DFT results

Fe3Co6Ni2Pd4 [Cm] (Cm order with 33% unlike pairs) was studied in r²SCAN, where its near-Fermi-level density of states (DOS, window half-width ≈ 0.4 eV) equals 0.995 states/eV per atom, its spin polarization around the Fermi energy equals -72.38 % and its largest single-site spin moment (m_max) equals 2.916 μB.
Within HISS, Ta₂CrOs [No. 123] (remark: without LO-TO splitting) is found to have an ω_max(Γ) of 321 1/cm.
Within r²SCAN, KNaPH [No. 156] (+1.5% uniaxial deformation along [112̄0]) is found to have a mean atomic volume of 23.2 A^3/atom.
Ca6HfS8 [Fm-3m] (+1.5% uniaxial strain along [111]) was studied in MACE-MPA-0 (machine-learned potential), where its mean atomic volume equals 24.6 A^3/atom.
Au₂Ag₂Ga [No. 127] was studied in r²SCAN, where its R at 589 nm equals 80.45 %, its refractive index at 589 nm equals 0.961, its Im(ñ) at 589 nm equals 3.978 and its Im(ñ) at 193 nm equals 1.400.
Within MACE-MPA-0 (machine-learned potential), MnFe₈Pt₂Pd [No. 38] (under +6.75% shear between [001] and [010]) (remark: not the ground state) is found to have an energy difference ΔE with respect to the unstrained lattice of 3.434 meV atom⁻¹ and a shear stress of 1.383 GPa.
Sc₄Li₄Te₇Se [No. 160] was studied in DFT-LDA (remark: doubtful: the gap is so narrow that the bands may be inverted), where its m_e* equals 0.63 m0.
HfZrSn2As2 [Pmma] was studied in GGA-PBEsol, where its mean atomic volume equals 21.0 A^3/atom.
Within MACE-MPA-0 (machine-learned potential), Sc₄Pd₄SnPb [No. 128] is found to have a transverse acoustic velocity v_T in polycrystalline form of 2.105 km s⁻¹ and a Debye temperature Θ_D from the average sound velocity of 260.0 K.
Within rVV10, C₉H₃BCl₄F₂N₂ [No. 2] (under 3 GPa) is found to have a mean atomic volume of 11.6 A^3/atom. Measurements on C9H3BCl4F2N2 (P-1) at ambient pressure find a volume of 13.74 Å³/atom (90 K, diffraction).
Ta₄SiC₂P [No. 187] was studied in PET-OMat-S (machine-learned potential), where its bulk elastic modulus equals 217 GPa.
Within PET-OMAD-S (machine-learned potential), Mg3AsCl3 [Pm] is found to have a G_H of 7.21 GPa, a Young's modulus (Voigt–Reuss–Hill average) of 19.02 GPa, an isotropic Poisson ratio (VRH) of 0.319, a v_L (polycrystal) of 3.572 km s⁻¹, a transverse acoustic velocity v_T in polycrystalline form of 1.842 km s⁻¹ and a Debye temperature Θ_D from the average sound velocity of 201.3 K.
GeSSe [No. 6] was studied in HSEsol, where its theoretical VBM–CBM gap equals 0.37 eV.
Within r²SCAN, Hf3NbC2Si2 [P3m1] (+4.5% uniaxial strain along [1-100]) is found to have a theoretical VBM–CBM gap of 0.00 eV.
CaLu₂TiP₄ [No. 10] was studied in r²SCAN, where its ⟨d⟩ from the Lu site to its 6 NNs equals 2.754 angstrom.
Within GGA-PBEsol, YGa₃ [No. 221] is found to have a crystallographic density D_x of 6.652 g/cm³, a mean nearest-neighbor separation of 2.974 angstrom, a cell length a of 4.206 angstrom and a ⟨d⟩ from the Y site to its 12 NNs of 2.974 angstrom.